DFT (LDA) run on YPtMn (Pmma, no. 51) (remark: not the ground state) finished: density of states within about 0.2 eV of the Fermi energy = 1.025 states/eV per atom, spin polarization near EF = -32.65 %, highest spin moment of any atom = 0.965 Bohr magnetons
DD-RSH-CAM run on InAl3PAs3 (Pmm2), -1.6% uniaxial strain along [001] finished: calculated E_gap = 2.00 eV
DFT (r2SCAN) run on Ta2RuPt (Cmmm, no. 65), +1.6% uniaxial strain along [001], other dimensions held finished: avg. NN distance rNN = 2.742 angstrom, minimum first-shell coordination distance d_min of Pt = 2.776 angstrom, maximum distance from Pt to its first-shell neighbors = 2.946 angstrom
DFT (PBEsol) run on chalcopyrite AgInSe2 (I-42d) finished: formation enthalpy = -0.37 eV/atom; vs experimental value: formation enthalpy -241.8 kJ/mol
SG4 run on CaSnTeO6 (P312, no. 149) finished: calculated minimum direct band gap = 3.002 eV
DFT (r2SCAN) run on Li3Ge (Fm-3m, no. 225) finished: formation enthalpy = -0.35 eV/atom
rev-vdW-DF2 run on CuIn2AlO5 (P3m1) finished: formation enthalpy = -1.55 eV/atom
DFT (PBEsol) run on SnTiSe4 (P-42c, no. 112), on the lattice of SnGeSe4 finished: reflectivity at 589 nm = 38.09 %, optical constant n at 589 nm = 3.666, k at 589 nm = 1.383, optical constant n at 193 nm = 1.532, k at 193 nm = 1.565
OFR2 run on Pd5Cu4 (I4/mmm, no. 139), +2% biaxial strain in the (100) plane finished: density of states within about 0.2 eV of the Fermi energy = 0.795 states/eV per atom
GLLB-SC run on CClN (Imm2, no. 44) finished: reciprocal of the direction-averaged inverse hole effective mass = 1.884 m0
hybrid DFT (HSE06) run on orthorhombic InVO4, at 10 GPa finished: cell volume per atom = 12.2 Å³/atom; vs experimental value: InVO4 (Cmcm) at ambient pressure: volume 13.53 Å³/atom (diffraction)
DFT (LDA) run on TlGeS3 (P-31m, no. 162) finished: cell volume per atom = 21.9 Å³/atom
CHGNet 0.3.0 (machine-learned potential) run on SrCuO2 (Cmcm, no. 63), -3.6% uniaxial strain along [001], other dimensions held finished: E_strained − E_unstrained = 10.31 meV/atom, σ (uniaxial, tension positive) = -7.030 GPa
optB88-vdW run on GeSiC (P-3m1, no. 164) finished: density of states within about 0.2 eV of the Fermi energy = 0.174 states/eV per atom
MACE-MPA-0 (machine-learned potential) run on BaSrGa4O8 (P1, no. 1) (remark: without LO-TO splitting) finished: maximum zone-center phonon frequency (no LO-TO splitting) = 728 cm⁻¹
r2SCAN+D3(BJ) run on C4H10N4O2 (P-1, no. 2) (remark: doubtful: the cell isn't fully relaxed) finished: reciprocal of the direction-averaged inverse hole effective mass = 5.601 m0